Computed values

Within HSE06, Cr6O [P-31m] is found to have an atomic volume of 11 Å^3/atom.

Within PBEsol, Ta6GaAl [P-6m2] (on the lattice of Zr6GaAl) is found to have an electronic DOS in a window of about ±0.2 eV centered on the Fermi energy of 1.494 states/eV per atom.

C4H5N3Se [P-1] was studied in GLLB-SC, where its effective mass of electrons equals 2.50 m0.

Within r²SCAN, Nb8Co3Cu [C222] is found to have a ρ_calc of 8.756 g/cc, a mean nearest-neighbour distance of 2.559 Å, a cell length a of 4.940 Å, a b-axis length of 8.711 Å, a cell parameter along the c axis of 8.669 Å and an average nearest-neighbor distance at the 15-coordinate Nb site of 2.986 Å.

Within LDA, PbSnO3 [R-3c] (remark: doubtful: it includes the strain energy of another functional's geometry) is found to have a ΔE (vs. Fd-3m phase) of -105.6 meV atom⁻¹.

Within HSE06, SrTaH7 [P21/m] (at 6 GPa) is found to have an atomic volume of 9 Å^3/atom.

Within HSE06, K2TaNbO6 [Cm] (+2% uniaxial strain along [001]) (remark: doubtful) is found to have a hole effective mass (harmonic mean over directions) of 1.589 m0.

Within r2SCAN+D3(BJ), Ga8TeSe4S3 [P3m1] (at 4 GPa) is found to have a computed smallest direct gap of 0.818 eV.

Within TM, Cu2CdSnSe4 [Pmm2] is found to have a computed bandgap energy of 0.0 eV. As measured, Cu2CdSnSe4 (I-42m) has a band gap of 0.96 eV.

CsBiS2 [R3m] (on the lattice of RbBiS2) was studied in PBEsol, where its computed bandgap energy equals 1.0 eV. Measurements on unstrained CsBiS2 (γ) find a band gap of 1.1 eV.

Within rVV10, C6H18Cr2N12 [R-3] (+0.8% uniaxial strain along [1-100]) (remark: doubtful) is found to have a hole effective mass (harmonic mean over directions) of 7.212 m0.

Within r2SCAN+SOC, Sn2InTe4 [P2/m] (remark: doubtful: it includes the strain energy of another functional's geometry) is found to have a heat of formation of -0.2 eV per atom.

Within PET-OMat-S (machine-learned potential), Fe4Ir2GaSn [P-4m2] is found to have a wavenumber of the lowest-lying optical phonon at the Brillouin zone centre (negative if imaginary) of 65.63 cm⁻¹.

cubic SrTiO3 [Pm-3m] (-2.4% biaxial strain in the (111) plane) was studied in evGW@r2SCAN, where its computed smallest direct gap equals 4.519 eV. In experiments on unstrained SrTiO3 (perovskite, Pm-3m), the smallest direct gap is 3.75 eV (ellipsometry).

Hg3Cu7 [C2/m] (-1.5% uniaxial strain along [001]) was studied in r²SCAN (remark: doubtful), where its ΔE vs. the undeformed cell equals 1.238 meV atom⁻¹.

Within HSE06, CuPd3Au2Sn8 [Pm] is found to have a heat of formation of -0.3 eV per atom.

Ga2SnTe [I-42d] (+3% uniaxial strain along [100]) was studied in HSE06, where its computed bandgap energy equals 0.5 eV.

HfTi2S4Se2 [P-3m1] was studied in HSEsol, where its computed smallest direct gap equals 0.763 eV.

Within PBEsol, Pt2Ag [I4/mmm] is found to have an electronic DOS in a window of about ±0.2 eV centered on the Fermi energy of 1.171 states/eV per atom, a mean Fermi velocity ⟨vF⟩ of 3.380 10⁵ m/s, a modulus of rigidity (Hill average) of 60.24 GPa, a polycrystalline Young's modulus (Hill) of 165.4 GPa, an elastic tensor component C11 of 368.7 GPa and an elastic tensor component C12 of 127.9 GPa.

FeCu7 [Fm-3m] was studied in HSE06 (remark: not the ground state), where its atomic volume equals 12 Å^3/atom.

Ba2MgSeO6 [Fm-3m] was studied in TASK, where its photon energy at which the absorption coefficient reaches 10 μm⁻¹ equals 7.430 eV, its reflectance at 589 nm equals 10.37 %, its real part of the complex refractive index at 589 nm equals 1.950, its extinction coefficient at 589 nm equals 0.000, its real part of the complex refractive index at 193 nm equals 2.073 and its extinction coefficient at 193 nm equals 0.027.

Within r²SCAN, BaPd3Ge [I4mm] is found to have a ρ_calc of 8.502 g/cc, a mean nearest-neighbour distance of 2.614 Å, a cell length a of 4.351 Å, a cell parameter along the c axis of 10.92 Å and an average first-shell bond length around the Pd site of 2.695 Å.

Ti2SiPTe2 [P-4m2] was studied in r2SCAN+D3(BJ), where its ρ_calc equals 5.699 g/cc, its mean nearest-neighbour distance equals 2.633 Å, its cell length a equals 3.506 Å, its cell parameter along the c axis equals 9.719 Å and its average nearest-neighbor distance at the 8-coordinate P site equals 2.535 Å.

Within vdW-DF-C09, Ni3In2Te2 [C2/m] (+1.5% biaxial strain in the (100) plane) is found to have an electronic DOS in a window of about ±0.2 eV centered on the Fermi energy of 0.529 states/eV per atom, a ΔE vs. the undeformed cell of 3.466 meV atom⁻¹ and a ⟨σ∥⟩ (tension positive) of 1.641 GPa.

Within r2SCAN+rVV10, MoSTe [R-3m] is found to have an electronic DOS in a window of about ±0.2 eV centered on the Fermi energy of 0.247 states/eV per atom.

YBiO4 [I41/amd] was studied in LDA+U (remark: without LO-TO splitting), where its ω_max(Γ) equals 681 cm⁻¹.

Nb4Ir4Ga2BiSb [I-4] was studied in r2SCANh+SOC, where its computed smallest direct gap equals 1.140 eV.

PdAu5Ag4 [Cmmm] was studied in r2SCAN+rVV10, where its atomic volume equals 17 Å^3/atom.

cubic perovskite TlMnF3 was studied in EV93, where its largest local spin magnetic moment μ_spin equals 4.549 Bohr magnetons. Experiment gives TlMnF3 (Pm-3m) an ordered moment of 4.9 μB (cubic perovskite, for Mn, 4.2 K, neutron diffraction).

Al2SSe2 [I41md] (-1.2% uniaxial strain along [110]) was studied in HSE06, where its computed smallest direct gap equals 3.592 eV, its hole effective mass (harmonic mean over directions) equals 0.525 m0, its ΔE vs. the undeformed cell equals 0.184 meV atom⁻¹ and its applied uniaxial stress (σ > 0 for tension) equals -0.165 GPa.

Within MS1, ScFe2Ga4 [I4/mmm] (at 6 GPa) is found to have an electronic DOS in a window of about ±0.2 eV centered on the Fermi energy of 0.359 states/eV per atom, a spin polarization near the Fermi level of -2.08 % and a largest local spin magnetic moment μ_spin of 1.825 Bohr magnetons.

Cs2BaCdAs2 [P-4m2] was studied in SevenNet-0 (machine-learned potential) (remark: doubtful: it relaxed to a cell whose proportions differ from the given one's by over 8%), where its atomic volume equals 39 Å^3/atom.